trigonal GaScYN$_{3}$ (P3m1) / PBEsol / lattice constant a: 3.233 Å / lattice constant c: 7.690 Å / density: 5.860 g/cm³ / mean distance to the nearest neighbour: 2.239 Å / shortest distance from Y to its first shell of neighbours: 2.344 Å / longest distance from Y to its first shell of neighbours: 2.348 Å
trigonal ordered In$_{0.5}$Ga$_{0.25}$Al$_{0.25}$P (P3m1) / PBE / elastic constant C33: 146.0 GPa / elastic constant C44: 30.75 GPa
Zr2Se3Te (Cm), -1% biaxial strain in the (100) plane / r2SCAN+D3(BJ) / longest distance from Zr to its first shell of neighbours: 2.900 Å / strain normal to the (100) plane: 0.454 %
Te (P3121) / RPBE / volume: 38.6 Å³ per atom [observed: volume 34.00 Å³/atom (diffraction)]